DFT results

sillimanite (Al$_{2}$SiO$_{5}$) by PBE+D4 → computed band gap 5.14 eV [experiment: band gap 9.1 eV (single crystal, XPS valence edge plus core-level electron energy loss onset)]
cubic TiSiO$_{4}$ (titanium orthosilicate) [F$\bar{4}$3m], on the lattice of GeSiO4 by DFT (PBE) → computed band gap 4.49 eV
monoclinic In$_{2}$Ga$_{3}$AlP$_{6}$ [Cm], -1.5% uniaxial strain along [010] by PBE0@PBE → computed band gap 2.70 eV
monoclinic ScTaO$_{4}$ (scandium tantalate) [Pc], +1% biaxial strain in the (010) plane by DFT (PBE) → computed band gap 2.99 eV
orthorhombic Al$_{4}$P$_{3}$As [Amm2], +2.4% uniaxial strain along [010], other dimensions held by GW (G0W0 from PBE) → computed band gap 2.05 eV
Li2Ag4O3 [P-3m1] by DFT (PBE) → computed band gap 0.00 eV
AsTaF8 [Cmmm] by PBE0@PBE → computed band gap 5.04 eV
trigonal In$_{3}$P$_{2}$As [P3m1] by PBE+D3 (remark: doubtful: the gap is so narrow that the bands may be crossed or inverted) → computed band gap 0.05 eV
orthorhombic K$_{2}$NaGaAs$_{2}$ [Ibam], -3% biaxial strain in the (001) plane, other dimensions held by PBE0@PBE → computed band gap 2.56 eV
Pb2SnRuO6 [P4/mmm], at 12 GPa by DFT (PBEsol) → computed band gap 0.00 eV
RuIrSi2 [P21], on the lattice of RuNiSi2 by DFT (PBEsol) → computed band gap 0.00 eV
GeSnSe$_{4}$, 2D slab, +1.6% biaxial strain in its plane by PBE0@PBE → computed band gap 1.59 eV
trigonal MnZnSeTe [P3m1] by WC (remark: not the ground state) → computed band gap 0.00 eV
TiReS$_{2}$Se$_{2}$, 2D slab by DFT (PBEsol) → computed band gap 0.00 eV
orthorhombic In$_{4}$SbBi$_{3}$ [Amm2], +0.8% uniaxial strain along [010] by DFT (PBEsol) → computed band gap 0.00 eV
rhombohedral TiSn$_{2}$Se$_{6}$ [R$\bar{3}$] by r2SCAN+SOC → computed band gap 0.00 eV
tetragonal Y$_{2}$BiO$_{2}$ [I4/mmm] by DFT-LDA → computed band gap 0.00 eV [experiment: band gap 0 eV (a metal, no gap)]
trigonal Ga$_{6}$N$_{5}$P [P3m1] by PBE+D3(BJ) → computed band gap 0.00 eV
monoclinic PtCoB$_{2}$ [P2$_{1}$/m] by PW91 → computed band gap 0.00 eV
orthorhombic ZrGeTe$_{4}$ [Cmc2$_{1}$] by rev-vdW-DF2 → computed band gap 0.36 eV [experiment: optical gap 0.5 eV (roughly, an indirect gap, at room temperature, from a Tauc plot, on bulk flakes)]
2H-CuGaO2 [P63/mmc] by AM05 → computed band gap 0.99 eV [experiment: CuGaO2 (delafossite): optical gap 3.6 eV (direct absorption edge)]
CaCu2P2 [I4/mmm] by DFT (PBEsol) → computed band gap 0.00 eV
La5YO9 [R3], +3.6% biaxial strain in the (0001) plane, other dimensions held by HSE06@PBE → computed band gap 5.39 eV
trigonal Ga$_{5}$BN$_{4}$P$_{2}$ [P3m1] by hybrid DFT (HSE06) → computed band gap 0.00 eV